Computed values

At the PET-OMAD-S (machine-learned potential) level, SnCd2S2Te in P-3m1, trigonal shows a volume of 23 A^3/atom.

At the DFT (PBEsol) level, Co2Pd2Fe3 intermetallic in I4mm, tetragonal shows a volume of 12 A^3/atom.

At the SevenNet-0 (machine-learned potential) level, FeCuGa2 intermetallic in P4/mmm, tetragonal (+2.4% uniaxial strain along [001]) shows a volume of 13 A^3/atom.

At the optPBE-vdW level, Pd5Si2 in C2/c shows a volume of 15 A^3/atom.

According to DFT (PBEsol), Ni3CoSn3 intermetallic in Cm, monoclinic has a volume of 16 A^3/atom.

At the AM05 level, PdPb in Cmcm shows a volume of 22 A^3/atom.

According to r2SCAN meta-GGA, hafnium tantalum vanadium carbide (Hf5TaVC3) in P3m1, trigonal has a volume of 16 A^3/atom.

Measurements on LuPd3B (Pm-3m) find a volume of 13.68 Å³/atom (diffraction). According to HISS, LuPd3B in Pm-3m has a volume of 15 A^3/atom.

According to DFT (PBEsol), NbW3Ni4Ge4 in Pm (+0.75% biaxial strain in the (001) plane) has a volume of 14 A^3/atom.

At the Stillinger-Weber (force field) level, Cd7STe6 in R3m, rhombohedral (+1% biaxial strain in the (0001) plane) shows a volume of 33 A^3/atom.

According to MACE-MPA-0 (machine-learned potential), GdAgSe2 in I41md (at 3 GPa) has a volume of 24 A^3/atom.

As measured, TaPt3 (Pmmn) has a volume of 15.39 Å³/atom (diffraction). According to WC, TaPt3 intermetallic in Pm-3m, cubic has a volume of 16 A^3/atom.

According to PET-MAD-S 1.6 (machine-learned potential), InGaAl8As4Sb6 in Pm has a volume of 27 A^3/atom.

At the r2SCAN meta-GGA level, silver tin indium telluride (AgSn2InTe4) in P2/m, monoclinic (+3% biaxial strain in the (100) plane) shows a volume of 30 A^3/atom.

At the DFT (PBEsol) level, TiW2Mo3Co7 in R3m shows a volume of 12 A^3/atom.

At the rVV10 level, C8H18N2Te4 in C2/m, monoclinic (+1.5% biaxial strain in the (100) plane) shows a volume of 14 A^3/atom.

According to r2SCAN meta-GGA, WMoO6 in P4/mmm (at 7.5 GPa) has a volume of 13 A^3/atom.

According to DFT (PBEsol), Ir3Ni2Cu intermetallic in P4mm, tetragonal has a volume of 13 A^3/atom.

According to PET-OMat-S (machine-learned potential), RuAl2 intermetallic in I4/mmm, tetragonal (+1.5% biaxial strain in the (100) plane) has a volume of 14 A^3/atom.

At the PET-OMAD-S (machine-learned potential) level, lead tin niobium oxide (Pb2SnNb3O9) in Cmmm, orthorhombic shows a volume of 13 A^3/atom.

When unstrained Cu2ZnGeSe4 (I-42m) is measured, the volume is 21.73 Å³/atom (diffraction). At the HSE06 hybrid DFT level, stannite-type CZGSe (+1% biaxial strain in the (100) plane) shows a volume of 22 A^3/atom.

When CdTiO3 (R-3) is measured, the volume is 11.85 Å³/atom (diffraction). At the DFT (PBEsol) level, ilmenite CdTiO3 in R-3 shows a volume of 12 A^3/atom.

According to SevenNet-l3i5 (machine-learned potential), strontium lithium titanium selenide (Sr2Li2TiSe5) in C2/m, monoclinic has a volume of 24 A^3/atom.

At the SevenNet-l3i5 (machine-learned potential) level, MnAu2Ag6 intermetallic in P-1, triclinic (+1% uniaxial strain along [100]) shows a volume of 18 A^3/atom.

At the r2SCAN meta-GGA level, Ta3Rh3Cu4 in P3m1 shows a volume of 14 A^3/atom.

According to DFT (PBEsol), Ce2O2Cl5 in Cmmm, orthorhombic (-2.25% biaxial strain in the (010) plane) has a volume of 25 A^3/atom.

At the MACE-MPA-0 (machine-learned potential) level, TiNi5Cu2 intermetallic in I4/mmm, tetragonal (+1.6% biaxial strain in the (001) plane) shows a volume of 12 A^3/atom.

According to r2SCAN meta-GGA, TaNb6Co6 intermetallic in R-3m, rhombohedral (-0.75% biaxial strain in the (10-10) plane) has a volume of 14 A^3/atom.

At the MACE-MPA-0 (machine-learned potential) level, gadolinium nickel phosphide (GdNi2P2) in I4/mmm, tetragonal shows a volume of 14 A^3/atom.

At the MS-PBEl level, FeTi2Ga2 intermetallic in P4/mbm, tetragonal shows a volume of 15 A^3/atom.

According to MACE-MPA-0 (machine-learned potential), vanadium tungsten oxide (V2WO8) in Cmm2, orthorhombic (+1% biaxial strain in the (001) plane) has a volume of 13 A^3/atom.

At the SevenNet-l3i5 (machine-learned potential) level, aluminum niobium carbide (Al4Nb3C6) in R-3m, rhombohedral shows a volume of 11 A^3/atom.